At the DD-RSH-CAM, with the vacuum from r2SCAN+rVV10 level, the (001) LuSeBr surface (Pmmn, #59) shows an ionisation energy by DD-RSH-CAM of 7.31 eV and an electron affinity by DD-RSH-CAM of 3.48 eV.
According to r²SCAN, Pd$_{2}$KGe$_{2}$ (I4/mmm, #139) has a density of 6.43 g/cm³, a cohesive energy of 3.74 eV/atom and a states at Fermi level of 0.435 per eV per atom.
According to r2SCAN+U, FeAgO$_{2}$ (I$\bar{4}$2d, #122) has an energy of formation of -1.08 eV/atom.
At the GGA-PBE level, InPtDy (P$\bar{6}$2m, #189) shows an energy of formation of -1.00 eV/atom.
At the HSE06 level, Pa2SiO7 (I222) shows a calculated band gap of 4.14 eV.
At the r²SCAN level, Hf$_{2}$BiNaO$_{6}$ (C2/m, #12) shows an energy of formation of -2.87 eV/atom.
At the r2SCAN+rVV10 level, K3O(NO3) (R3m) shows a density of 2.37 g/cm³, an energy above competing phases of 70 meV/atom and a cohesive energy of 3.52 eV/atom.
In the lab, V2O5 (Pmmn) shows a volume of 12.65 Å³/atom (diffraction). According to GGA-PBE, V$_{2}$O$_{5}$ (Pmmn, #59) has a volume of 14.4 Å³/atom.
At the HSE06 level, LiMnO$_{6}$P (P4$_{2}$/m, #84) shows a volume of 10.4 Å³/atom.
At the r²SCAN level, MnCaF$_{6}$ (R$\bar{3}$, #148) shows a largest atomic moment of 2.43 μB, a magnetisation of 0.32 T and a lead of parallel spins over the best other order of 0.0 meV per magnetic atom.
At the r2SCAN+U level, CoO$_{2}$ (Pa$\bar{3}$, #205) shows a shear modulus of 182.9 GPa and a Young's modulus of 448 GPa.
At the GGA-PBE level, Ni$_{2}$Ce$_{3}$Si$_{8}$ (Cmmm, #65) shows a net moment of 0.09 μB/atom.
At the DD-r2SCANH with spin-orbit coupling level, PbCs$_{2}$O$_{3}$ (Cmcm, #63) shows a calculated band gap of 3.99 eV.
According to r²SCAN, FeRuF8 (C2/m) has a net moment of 0.00 μB/atom.
According to GGA-PBE, AlKTe$_{2}$ (I4/mcm, #140) has an energy of formation of -0.79 eV/atom.
According to r²SCAN, Co$_{2}$Fe$_{5}$P (Cmcm, #63) has a density of 7.64 g/cm³, an energy above competing phases of 109 meV/atom, a cohesive energy of 4.66 eV/atom and a states at Fermi level of 0.50 per eV per atom.
At the r²SCAN level, RhZr$_{4}$ (I4/m, #87) shows a net moment of 0.00 μB/atom.
At the r²SCAN level, MoSi2-type Al$_{2}$Os (spin-restricted) shows an energy of formation of -0.63 eV/atom.
According to r²SCAN, CuSi2O5 (Imma) has an energy of formation of -2.40 eV/atom.
At the a study of an altermagnet's splitting in HSE06 (with r2SCAN+U's k-mesh correction) level, BiVO3 (P21/c) (remark: from a coarse k-mesh) shows a mean altermagnetic splitting in HSE06 of 0.043 eV.
According to PBEsol+DMFT at 600 K, VCrO$_{3}$ (R3c, #161) (double counting: following, kelvin: 600) has a magnetic ions' share of the states at the poorer edge of that gap of 72 %.
When CsAu (CsCl type, Pm-3m) is measured, the density is 7.065 g/cm³. At the r²SCAN level, CsAu (Cmcm) shows a density of 6.82 g/cm³, an energy above competing phases of -30 meV/atom and a cohesive energy of 2.42 eV/atom.
At the r²SCAN level, Fe6Si2P (P-62m) shows a net moment of 1.34 μB/atom.
At the r²SCAN level, Cr$_{2}$P (P$\bar{6}$2m, #189) shows a largest atomic moment of 3.06 μB, a magnetisation of 0.28 T and a size of the spin polarisation at Fermi level of 57 %.